DFT results

double perovskite Ba₂CaMoO₆ | PBEsol | Poisson's ratio νH in the Hill approximation 0.269 | polycrystalline longitudinal sound velocity 6.073 km s⁻¹ | S-wave velocity of the polycrystalline material 3.417 km s⁻¹ | θD^el 462.7 K
L12 MnNi₃ | MACE-MPA-0 (machine-learned potential) | atomic volume 11.4 Å3/atom [experimental value: volume 11.60 Å³/atom (diffraction)]
ZnAl₂SnO₆ in #164, biaxially strained by -2% in the (0001) plane | SevenNet-l3i5+D3(BJ) (machine-learned potential) | elastic strain energy 8.953 meV per atom | average of the two in-plane principal stresses (tension taken as positive) -6.587 GPa
chalcopyrite AgAlSe2 in I-42d, +3% biaxial strain in the (110) plane | PET-MAD-S 1.6 (machine-learned potential) | elastic strain energy 11.85 meV per atom | average of the two in-plane principal stresses (tension taken as positive) 2.522 GPa
Mg₃ScGaO₆ in #160, +0.75% shear deformation between [11̄00] and [0001] | PET-OMat-S (machine-learned potential) | elastic strain energy 0.137 meV per atom | shear stress τ 0.469 GPa
HT-clinoenstatite MgSiO₃, uniaxial ε_[100] = +1%, ε⊥ = 0 | PBE | calculated minimum direct band gap 4.675 eV [experimental value: unstrained MgSiO3 (enstatite, Pbca): band gap 8.8 eV (300 K, normal-incidence specular reflectance)]
NbCo2Al in P4/mmm, on the lattice of MoCo2Al | PBE | resistivity–mean free path product in the basal plane 7.631 10⁻¹⁶ Ω m² | ρλ along the c-axis 8.171 10⁻¹⁶ Ω m²
ordered In₀.₅Al₀.₅Sb in #115, uniaxial [100] strain of +0.5% | PBEsol | atomic volume 31.9 Å3/atom
NbWSe₃Te in #156, biaxially strained by +1.5% in the (0001) plane | PBE+D3(BJ) | length of lattice vector a 3.437 angstrom | c-axis lattice parameter 12.90 angstrom | density ρ 8.066 g/cm³ | nearest-neighbor distance averaged over all atoms 2.604 angstrom | shortest center-to-vertex distance in the Nb coordination polyhedron 2.573 angstrom | longest Nb–neighbour distance in the first coordination sphere 2.777 angstrom
Pb₂Ge₂Se₂TeS in #6 | rVV10 | electron effective mass m* 0.35 mₑ
NaLiTa₂O₆ in #38 | WC | calculated E_gap 2.50 eV
ordered Hf₀.₅Zr₀.₅O₂ in #65, biaxially strained by +1% in the (001) plane | PBE | longest Hf–neighbour distance in the first coordination sphere 2.116 angstrom | strain along the (001) plane normal -0.601 %
Ca2SnZrO6 in Fm-3m, at 15 GPa | PBEsol | calculated minimum direct band gap 4.303 eV
NbSnSe₄, 2D sheet | PBE | D(E) averaged from about 0.2 eV below to about 0.2 eV above EF 0.435 states/eV per atom
W2MoO9 in Cmmm, +0.75% shear strain between [001] and [010] | HSE06@PBE | calculated minimum direct band gap 2.604 eV
SnPb₂S₃ in #139, uniaxial [001] strain of +1.5% | AM05+SOC | atomic volume 25.3 Å3/atom
TaWAs₂ in #25, biaxially strained by -2.4% in the (100) plane | r2SCAN+SOC | D(E) averaged from about 0.2 eV below to about 0.2 eV above EF 0.366 states/eV per atom | mean magnitude of the group velocity on the Fermi surface 4.280 10⁵ m/s
Hf3AlC2 MAX phase in P63/mmc | r2SCAN | D(E) averaged from about 0.4 eV below to about 0.4 eV above EF 0.225 states/eV per atom | Voigt–Reuss–Hill shear modulus 130.9 GPa | E_Hill 310.2 GPa | C11 360.9 GPa | C12 78.87 GPa | C13 75.30 GPa
AlSb in F-43m | LDA | Poisson's ratio νH in the Hill approximation 0.260 | Vickers hardness predicted by an empirical model 4.867 GPa | polycrystalline longitudinal sound velocity 4.781 km s⁻¹ | S-wave velocity of the polycrystalline material 2.721 km s⁻¹ | θD^el 295.3 K [experimental value: Poisson's ratio 0.33 (zincblende), Knoop hardness 4 GPa, longitudinal speed of sound 4.91 km/s, transverse speed of sound 2.84 km/s, Debye temperature 292 K]
In3GaAlAs5 in R3m, on the lattice of In3GaAlP5 | PBE0 | calculated minimum direct band gap 1.809 eV
La₂RuAlO₆ in #12 | optB88-vdW | D(E) averaged from about 0.2 eV below to about 0.2 eV above EF 0.473 states/eV per atom | degree of spin polarisation around EF -91.01 % | highest spin magnetic moment among all atomic sites 0.734 Bohr magnetons
CrFeCo₃Cu₃ in #115 | PBEsol | atomic volume 10.8 Å3/atom
ScGaAl₂N₄ in #6 | PBE | formation enthalpy -1.18 eV atom⁻¹
RuRhAl₂ in #123 | PBEsol | length of lattice vector a 4.197 angstrom | c-axis lattice parameter 2.979 angstrom | density ρ 8.163 g/cm³ | nearest-neighbor distance averaged over all atoms 2.573 angstrom
YSc₆N₇ in #166, biaxially strained by -0.5% in the (0001) plane | PET-OMat-S (machine-learned potential) | elastic strain energy 0.835 meV per atom | average of the two in-plane principal stresses (tension taken as positive) -2.240 GPa
hexagonal YAlO3 in P63/mmc | PBEsol | static k value 15.7 [experimental value: YAlO3 (orthorhombic, Pnma): static permittivity 16 (at 1 MHz)]
SnSSe, 2D sheet | PBE | electron effective mass m* 0.35 mₑ
cementite (Fe₃C) | rSCAN (remark: doubtful: it includes the strain energy of another functional's geometry) | formation enthalpy 0.11 eV atom⁻¹ [experimental value: formation enthalpy 5 kcal/mol (298 K)]
perovskite NaZnF₃ | PBE | atomic volume 12.2 Å3/atom [experimental value: volume 11.72 Å³/atom (293 K, diffraction)]
δ2-MoN, biaxially strained by +1.5% in the (0001) plane | PET-OMat-S (machine-learned potential) | atomic volume 10.3 Å3/atom [experimental value: unstrained MoN (P63mc): volume 10.01 Å³/atom (diffraction)]
WC-type NbN in P-6m2, at 12 GPa | r2SCAN | relative volume change -3.337 %
InBP₂ in #156 | PET-OMAD-S (machine-learned potential) | atomic volume 17.6 Å3/atom